DFT results

DFT (PBEsol) run on MnCo2Al (Fm-3m) finished: magnetic moment = 1.00 μB/atom [lab value: saturation moment per atom 1.018 μB]
r2SCAN+rVV10 run on MnPt8 (I4/mmm), neutral Mn-on-Pt antisite (next to 2 Mn and 10 Pt), 27-atom cell, Pt-rich (remark: doubtful: it includes the strain energy of another functional's geometry) finished: formation energy = 0.51 eV
DFT (PBEsol) run on (101)-oriented Zr4Ag surface (I4/mmm), 9.4 Å slab finished: surface energy = 1.91 J/m2
SOGGA run on ZrCl, neutral Cl vacancy in a sheet, 36-atom cell (remark: doubtful) finished: work function = 4.38 eV
HSEsol+SOC run on InTaOBr4 (C2), 2D sheet, 4-layer slab finished: ionization potential = 6.53 eV
DFT (r2SCAN) run on Ni2GeO4 (Fd-3m), Be substituting for Ni, 1 in 8 finished: net spin moment of the cell = 14 μB, largest spin moment on one atom = 1.672 μB
hybrid DFT (HSE06) run on (11-20)-oriented YPd2Sb surface (P63/mmc), 11.3 Å slab finished: density of states within about 0.2 eV of the Fermi level = 0.396 states/eV per atom
hybrid DFT (HSE06) run on BeZnSe2 (P-4m2), neutral beryllium-on-zinc antisite (Be_Zn), 32-atom supercell, elemental reference states (remark: doubtful: it includes the strain energy of another functional's geometry) finished: formation energy = -0.13 eV
PET-OMat-S (machine-learned potential) run on Nb4Ru5Co (C2/m) finished: bulk modulus = 234 GPa
optB88-vdW run on (100)-oriented Pd8Al2Sb surface (C2/m), 19.8 Å slab finished: work function = 4.61 eV
HSEsol run on HfZrTi2Se8, sheet finished: electron affinity = 5.27 eV
rev-vdW-DF2 run on PbCd2Se3 (C2/c), neutral cadmium-site vacancy (V_Cd) (site 1 of 2), 36-atom supercell, elemental reference states (remark: doubtful: it includes the strain energy of another functional's geometry) finished: formation energy = 1.71 eV
PET-OMat-S (machine-learned potential) run on B3 BeSe, gold replacing beryllium (Au_Be), 1 out of 27 finished: substitution energy = 2.58 eV
DD-r2SCANH run on BaAlBO3F2 (P63/m), neutral aluminum-site vacancy (V_Al), 48 atoms/cell (remark: doubtful) finished: calculated widest gap near the Fermi level = 5.159 eV [lab value: undoped BaAlBO3F2 (P-62c): optical gap 7.52 eV (UV absorption edge)]
hybrid DFT (HSE06) run on (010)-oriented YNbN2O surface (Pmc21), 18.5 Å slab finished: calculated smallest direct gap = 3.284 eV
r2SCAN+rVV10 run on (010)-oriented K2AuCoO4 surface (Amm2), 6.6 Å slab finished: magnetic moment = 0.25 μB/atom